{"compound": "tetragonal Y2Co5As2", "space_group": "P4/mmm, no. 123", "method": "PET-OMat-S (machine-learned potential)", "ΔEf [eV atom⁻¹]": -0.3}
{"compound": "rhombohedral Ir2Pt5Ge3Si5", "space_group": "R3m, no. 160", "method": "PET-OMat-S (machine-learned potential)", "ΔEf [eV atom⁻¹]": -0.1}
{"compound": "monoclinic C4H5N2O3P", "space_group": "P2_1/c, no. 14", "experiment": "volume = 10.90 Å³/atom (293 K, diffraction)", "method": "r2SCAN+D3(BJ)", "mean atomic volume [Å^3/atom]": 10}
{"compound": "trigonal ordered InSe0.5S0.5", "space_group": "P-3m1, no. 164", "method": "PET-OMAD-S+D3(BJ) (machine-learned potential)", "Voigt–Reuss–Hill shear modulus [GPa]": 18.51, "polycrystalline Young's modulus (Hill) [GPa]": 47.72, "elastic stiffness constant C11 [GPa]": 72.42, "elastic stiffness constant C12 [GPa]": 31.02, "elastic stiffness constant C13 [GPa]": 19.40, "elastic stiffness constant C33 [GPa]": 59.40}
{"compound": "TiCo6Ge6", "space_group": "P6/mmm", "system": "-1.5% uniaxial strain along [0001]", "method": "r2SCAN meta-GGA", "mean atomic volume [Å^3/atom]": 13}
{"compound": "Sn2ZrS6", "system": "nanosheet", "method": "r2SCAN meta-GGA", "remark": "without LO-TO splitting", "highest phonon wavenumber at q = 0 (without LO–TO splitting) [cm^-1]": 354}
{"compound": "rhombohedral CsScO2", "space_group": "R-3m, no. 166", "method": "DFT-LDA", "remark": "doubtful: it includes the strain energy of another functional's geometry", "ΔEf [eV atom⁻¹]": -3.0}
{"compound": "tetragonal Au5Zn3", "space_group": "P4/mmm, no. 123", "system": "under biaxial strain of +1.5% in the (001) plane, other dimensions fixed", "method": "HSE06 hybrid DFT", "calculated Eg [eV]": 0.0}
{"compound": "WMo2S2Se4", "space_group": "Cm", "system": "-1.2% biaxial strain in the (001) plane", "method": "r2SCAN+D3(BJ)", "strain energy [meV/atom]": 2.440, "mean in-plane stress (negative in compression) [GPa]": -1.599}
{"compound": "monoclinic Hf5TeS3", "space_group": "Cm, no. 8", "method": "r2SCAN meta-GGA", "electronic DOS in a window of about ±0.2 eV centered on the Fermi energy [states/eV per atom]": 0.456}
{"compound": "Sr2TeSe2", "space_group": "I4/mmm", "method": "HSE06 hybrid DFT", "ΔEf [eV atom⁻¹]": -1.7}
{"compound": "CaCu2Se2", "space_group": "P-3m1", "method": "PET-OMAD-S (machine-learned potential)", "elastic stiffness constant C44 [GPa]": 5.86, "Poisson's ratio νH in the Hill approximation": 0.383}